{"formula": "RbN2", "sg": "#139", "case": "with the lattice vectors of RbO2", "xc": "PBE+D3", "electronic density of states near the Fermi level (within about 0.2 eV) [states/eV per atom]": 0.689, "average Fermi velocity [10⁵ m/s]": 3.185, "elastic stiffness constant C11 [GPa]": 31.93, "elastic stiffness constant C12 [GPa]": 39.09, "elastic stiffness constant C13 [GPa]": 1.13, "elastic stiffness constant C33 [GPa]": 68.82}
{"formula": "β-lithium aluminide", "sg": "#227", "xc": "PBEsol", "lattice parameter a [Å]": 6.320, "density [g cm⁻³]": 1.785, "average nearest-neighbor distance [Å]": 2.737, "average distance between Al and its 8 nearest neighbours [Å]": 2.737, "lab value": "a = 6.36 Å, density = 1.725 g/cm³ (δ, cubic)"}
{"formula": "BaAlGa", "sg": "#187", "xc": "PBEsol", "density [g cm⁻³]": 4.495, "average nearest-neighbor distance [Å]": 2.908, "lattice parameter a [Å]": 4.433, "c [Å]": 5.080, "average distance from the Ga site to its 3 nearest neighbors [Å]": 2.559}
{"formula": "sodium indate (NaInO2)", "sg": "#166", "xc": "mBJ", "remark": "doubtful", "orientationally averaged effective hole mass (harmonic average) [m0]": 1.869}
{"formula": "tetragonal diplatinum silicide", "xc": "vdW-DF-C09", "electronic density of states near the Fermi level (within about 0.2 eV) [states/eV per atom]": 0.244, "average Fermi velocity [10⁵ m/s]": 10.84}
{"formula": "Ga2AlN3", "sg": "#156", "case": "+2% equibiaxial strain in (0001)", "xc": "PBEsol", "computed min. direct gap [eV]": 2.061, "lab value": "Ga2AlN3 (alloy, P63mc): band gap = 4.09 eV (film, photoluminescence peak)"}
{"formula": "NiCuAl2", "sg": "P4/mmm", "xc": "r²SCAN", "elastic stiffness constant C13 [GPa]": 131.8, "elastic stiffness constant C33 [GPa]": 196.2, "elastic stiffness constant C44 [GPa]": 125.4, "VRH Poisson's ratio": 0.289, "longitudinal sound speed in the polycrystalline material [km s⁻¹]": 6.576, "polycrystalline transverse sound velocity [km s⁻¹]": 3.581}
{"formula": "MgHgS2", "sg": "#115", "xc": "PET-OMat-S (machine-learned potential)", "elastic stiffness constant C44 [GPa]": 25.72, "VRH Poisson's ratio": 0.349, "longitudinal sound speed in the polycrystalline material [km s⁻¹]": 3.963, "polycrystalline transverse sound velocity [km s⁻¹]": 1.908, "θ_D from elastic constants [K]": 218.7}
{"formula": "silver aluminum disulfide (AgAlS2)", "sg": "#156", "case": "uniaxially strained by -0.75% along [0001]", "xc": "MACE-MPA-0 (machine-learned potential)", "cell volume per atom [A^3/atom]": 18.8, "lab value": "unstrained AgAlS2 (P3m1): volume = 18.14 Å³/atom (diffraction)"}
{"formula": "hexagonal trilithium phosphide", "case": "+2% biaxial (0001) strain at constant perpendicular cell length", "xc": "PBE0", "computed electronic band gap [eV]": 2.03}
{"formula": "Zr3TiN4", "sg": "#221", "xc": "PBE", "formation energy per atom [eV atom⁻¹]": -1.76}
{"formula": "MoTiN2", "sg": "R3m", "xc": "PBEsol", "remark": "doubtful", "ω_p ∥ c [eV]": 1.764, "ρλ along the c-axis [10⁻¹⁶ Ω m²]": 42.22}
{"formula": "RhCuAl2", "sg": "#123", "xc": "PET-OMAD-S (machine-learned potential)", "cell volume per atom [A^3/atom]": 13.0}
{"formula": "hexagonal dilithium peroxide", "sg": "#194", "case": "-3% equibiaxial strain in (11-20)", "xc": "PET-OMat-S (machine-learned potential)", "strain energy [meV per atom]": 8.939, "mean in-plane normal stress in the tension-positive convention [GPa]": -6.100}
{"formula": "hcp Zn", "sg": "P63/mmc", "case": "+1.2% uniaxial strain along [11-20]", "xc": "r²SCAN", "remark": "doubtful: the k-mesh, or the interpolation on it, may be too coarse", "cell volume per atom [A^3/atom]": 14.3, "lab value": "unstrained Zn (P63/mmc): volume = 15.21 Å³/atom (diffraction)"}
{"formula": "IrRhAl2", "sg": "#123", "xc": "RPBE", "electronic density of states near the Fermi level (within about 0.2 eV) [states/eV per atom]": 0.321, "average Fermi velocity [10⁵ m/s]": 4.384}